DFT results

* monoclinic nickel(II) tungstate: r²SCAN+U volume 10.7 Å³/atom; vs experiment: volume 10.65 Å³/atom (diffraction)
* Cu2GeSeS2 (Imm2): HSE06 hybrid DFT volume 19.7 Å³/atom
* rhombohedral BaSc10In8Hf2Se24 (No. 166), NSP calculation: r²SCAN+rVV10 volume 26.4 Å³/atom
* tetragonal Hf26Ta4W2C19N13 (No. 123): r2SCAN meta-GGA volume 11.8 Å³/atom